First-principles data

Al3 Ni1 (space group Pmmm) was studied in DFT-HSE06, where its volume equals 14 Å³/atom. Within PET-OMAD-S+D3(BJ) (machine-learned potential), chalcopyrite CdSnAs2 is found to have a lowest optical phonon at the zone centre (negative if imaginary) of 39.80 cm⁻¹. Within non-SCC DFTB (tight binding), 15R-SiC (+1.6% uniaxial strain along [11-20]) is found to have a lowest optical phonon at the zone centre (negative if imaginary) of 168.5 cm⁻¹. Bi1 Ca3 In6 Sb2 (space group C2/m) was studied in PET-OMat-S (machine-learned potential), where its volume equals 28 Å³/atom. As1 Cl6 K2 Tl1 (space group R3) (+1.6% biaxial strain in the (11-20) plane) was studied in DFT-r2SCAN, where its volume equals 32 Å³/atom. Co1 Ge1 Y2 (space group Amm2) was studied in DFT-r2SCAN, where its volume equals 21 Å³/atom. RuAl (space group Pmmn) was studied in PBEsol+DMFT, where its theoretical band gap equals 0.0 eV. In experiments on RuAl (Pm-3m), the band gap is 0 eV (metallic, no gap). Sr3VPO8 (space group R3m) (at 2.5 GPa) was studied in PBE0, where its theoretical band gap equals 6.5 eV. Within HSEsol, Hf1 I6 V1 (space group C2/m) is found to have a theoretical band gap of 2.4 eV. Within DFT-PBEsol, Ni2 P2 Zr1 (space group P-3m1) is found to have a lowest optical phonon at the zone centre (negative if imaginary) of 150.3 cm⁻¹, a resistivity from phonons at 300 K (in the basal plane) of 19.47 μΩ cm, a resistivity from phonons at 300 K (along c) of 16.02 μΩ cm, an electron-phonon coupling constant λ of 0.420 and an electrons' mean free path at 300 K of 5.252 nm. Ge1 Na1 Sb1 (space group P6_3mc) was studied in DFT-PBEsol, where its lowest optical phonon at the zone centre (negative if imaginary) equals 33.10 cm⁻¹. Within vdW-DF2, Ag2 Se2 Sr1 (space group P-3m1) (remark: without LO-TO splitting) is found to have a top optical phonon of 142 cm-1.